* LiMgVO4 (Cmcm): r2SCANh lattice parameter a 5.610 Å, lattice parameter b 8.546 Å, unit cell dimension c 6.199 Å; vs measured: a = 5.628, b = 8.612, c = 6.238 Å (293 K, diffraction, on the paper's own axes)